Q: What does r2SCAN give for pyrite-type tin dioxide?
A: The bulk modulus is 229 GPa.
Measurements on SnO2 (Pa-3) find a bulk modulus of 246 GPa (powder, multi-anvil X-ray diffraction).

Q: What does r2SCAN give for Sb3 Sc1 Te6 (R3̄m, no. 166) (temperature: 900, carriers: electrons, doping: 19)?
A: The ratio of the maximum n-type power factor along the best axis to the worst-axis power factor at the same carrier concentration (AMSET, 900 K) is 15.4, the peak n-type ZT at 900 K with an assumed lattice thermal conductivity is 0.98, the electron deformation potential is 0.4 eV and the high-frequency dielectric constant used as input to AMSET is 21.3.